{"compound": "stishovite (SiO2)", "space_group": "P42/mnm, No. 136", "system": "neutral native O interstitial, 24 atoms/cell", "method": "HSE06@PBE", "computed largest Eg near the Fermi energy [eV]": 7.576, "computed HOMO-LUMO energy gap ΔEHL [eV]": 7.576, "experiment": "undoped SiO2 (P42/mnm): optical gap = 8.75 eV (single crystal, 290 K, optical absorption threshold)"}